formula, space group, system, method, remark, result, expt.
AgAu3Cu2Sn2, "Pm, no. 6", (001) in-plane biaxial strain of -3%, PBE, -, longest center-to-vertex distance in the Ag coordination polyhedron 3.080 angstrom; strain perpendicular to the (001) plane 5.004 %, -
PtReSe2Te2, Pm, -, rev-vdW-DF2, -, E_f -0.07 eV atom⁻¹, -
CoZnCr4O8, "F-43m, no. 216", -, r2SCAN, -, volume 10.4 Å^3/atom, -
PtPdSi, "F-43m, no. 216", -, PBEsol, -, volume 16.7 Å^3/atom, -
Ge4SSe2Te, "Pm, no. 6", "+2% equibiaxial strain in (001), other strain components zero", LDA+SOC, -, average electron effective mass 0.22 m_0, -
Cs2AgVO4, "Cmc21, no. 36", -, PBE+U, -, "calculated band gap on the k-point mesh, which may exceed the true gap (0 if below 0.1 eV) 2.59 eV", -
GeBiSbTe4, -, "two-dimensional (2D) nanosheet, isotropic in-plane strain of +2%", r2SCAN+rVV10, doubtful, ionization energy 4.98 eV, -
K2Hg3Ge2Te8, C2, -, PBE+D3(BJ), -, calculated band gap 0.70 eV, -
MnV2O6, C2/m, -, PBE+U, -, total magnetic moment per atom 0.56 μB/atom, -
ZrGeO4, Cmmm, -, PBE, -, low-frequency dielectric constant 26.8, -
hexagonal molybdenum phosphide, -, (0001) in-plane biaxial strain of -2.25%, CHGNet 0.3.0 (machine-learned potential), -, E_strained − E_unstrained 7.066 meV per atom; mean in-plane normal stress in the tension-positive convention -3.349 GPa, -
BaAlSiH, "P3m1, no. 156", (0001) in-plane biaxial strain of -2.4%, PBE, -, min. optical phonon freq. at Γ (imag. as negative) 139.2 cm^-1, -
Sc2InAl3N6, "Cm, no. 8", -, TPSS, -, average electron effective mass 0.58 m_0, -
W3Ag2, "Fmmm, no. 69", (100) in-plane biaxial strain of +1.2%, EAM (force field), -, volume 17.0 Å^3/atom, -
ScNbN2Br2, -, sheet, PBE, doubtful: it includes the strain energy of another functional's geometry, E_f -1.42 eV atom⁻¹, -
SiGe, "C2/c, no. 15", 2 GPa, HSE06@PBE, -, calculated minimum vertical band gap 1.202 eV, -
KEuHfMoO6, "F-43m, no. 216", -, PBEsol, -, E_f -2.72 eV atom⁻¹, -
Ta2NbGe6, "C222, no. 21", -, PBE, -, calculated band gap 0.00 eV, -
fcc nickel, -, (111) in-plane biaxial strain of +1.6%, PBE, -, volume 11.1 Å^3/atom, unstrained Ni (Fm-3m): volume 10.94 Å³/atom (diffraction)
anatase titanium dioxide, "I41/amd, no. 141", (001) in-plane biaxial strain of +1%, PBEsol, -, E_strained − E_unstrained 1.910 meV per atom; mean in-plane normal stress in the tension-positive convention 2.894 GPa, -
Al4SbPAs2, "Pm, no. 6", (001) in-plane biaxial strain of -1%, PBEsol, -, length of lattice vector a 6.969 angstrom; unit-cell parameter b 4.023 angstrom; cell parameter along the c axis 7.076 angstrom; mass density 3.638 g/cc; mean NN distance 2.439 angstrom; smallest first-neighbour distance of antimony 2.573 angstrom, -
Ge2OF2, "C2/m, no. 12", -, HSE06@PBE, -, calculated band gap 4.08 eV, -
ScHS2, "Cmc21, no. 36", (010) in-plane biaxial strain of +0.5%, PBE+D3(BJ), -, E_strained − E_unstrained 0.308 meV per atom; mean in-plane normal stress in the tension-positive convention 0.579 GPa, -
In4P3N, "P-43m, no. 215", -, LAK, -, calculated minimum vertical band gap 0.276 eV, -
GeSi5N8, "I-4, no. 82", -, HSE06, -, calculated band gap 5.13 eV, -
Ge3Sn, "P2/m, no. 10", -, r2SCAN, -, min. optical phonon freq. at Γ (imag. as negative) 41.43 cm^-1, -
Co2PdNi, "Cmmm, no. 65", -, PBEsol, -, E_f 0.09 eV atom⁻¹, -
LuScTa2O8, "C2, no. 5", (001) in-plane biaxial strain of -3%, PBE0, -, calculated band gap 6.14 eV, -
Ca2RuO4, Cmce, -1% biaxial strain in the (001) plane, PBEsol, -, total magnetic moment per atom 0.17 μB/atom, -
Zr4InAlC2, P-6m2, -, PBEsol, -, D(E) averaged from about 0.2 eV below to about 0.2 eV above EF 0.309 states/eV per atom, -
In4TeSeS2, "Fmm2, no. 42", -, PBE, doubtful: it includes the strain energy of another functional's geometry, E_f -0.45 eV atom⁻¹, -
γ''-iron mononitride, -, 12 GPa, LDA, doubtful, D(E) averaged from about 0.2 eV below to about 0.2 eV above EF 0.607 states/eV per atom; mean magnitude of the group velocity on the Fermi surface 3.891 10⁵ m/s, -